{"formula": "NaCl-type LaTe", "xc": "PET-OMAD-S (machine-learned potential)", "bulk modulus [GPa]": 78, "observed": "bulk modulus = 60.6 GPa"}
{"formula": "LuZr2B6", "sg": "R-3m", "xc": "GGA-PBEsol", "bulk modulus [GPa]": 230}
{"formula": "GaBPSb", "sg": "P3m1", "xc": "GGA-PBEsol", "bulk modulus [GPa]": 92}
{"formula": "NbV3", "sg": "Fm-3m", "xc": "GGA-PBEsol", "bulk modulus [GPa]": 189}
{"formula": "ordered Sc₀.₅Al₀.₅N", "sg": "R3m", "case": "+1% strain applied along the [1-100] axis", "xc": "GGA-PBEsol", "bulk modulus [GPa]": 164}
{"formula": "SnSi3", "sg": "P3m1", "case": "-2.4% biaxial strain in the (0001) plane", "xc": "GGA-PBEsol", "bulk modulus [GPa]": 86}
{"formula": "fcc Ir", "sg": "Fm-3m", "xc": "r²SCAN", "bulk modulus [GPa]": 378, "observed": "bulk modulus = 339 GPa (fcc, high-pressure powder XRD)"}
{"formula": "rock-salt PbTe", "sg": "Fm-3m", "xc": "GGA-PBEsol", "bulk modulus [GPa]": 45, "observed": "bulk modulus = 41.1 GPa (single crystal, 303.2 K, from single-crystal elastic constants)"}
{"formula": "ordered Mg₀.₅Cd₀.₅Te", "sg": "Cm", "xc": "GGA-PBEsol", "bulk modulus [GPa]": 39}
{"formula": "AlIrWTi", "sg": "F-43m", "xc": "PET-MAD-S 1.6 (machine-learned potential)", "bulk modulus [GPa]": 209}
{"formula": "Ge3C", "sg": "P-4m2", "xc": "revPBE", "bulk modulus [GPa]": 81}
{"formula": "ordered Zn₀.₅Hg₀.₅Se", "sg": "P-4m2", "xc": "GGA-PBEsol", "bulk modulus [GPa]": 57}
{"formula": "MgLi2In", "sg": "Fm-3m", "xc": "PET-OMAD-S (machine-learned potential)", "bulk modulus [GPa]": 32}
{"formula": "Ca₄S₃O", "sg": "Pm-3m", "xc": "PET-OMAD-S (machine-learned potential)", "bulk modulus [GPa]": 67}
{"formula": "AgAu", "sg": "P4/mmm", "xc": "PET-OMAD-S (machine-learned potential)", "bulk modulus [GPa]": 135}
{"formula": "MgGeN₂", "sg": "I-42d", "xc": "LDA", "bulk modulus [GPa]": 165}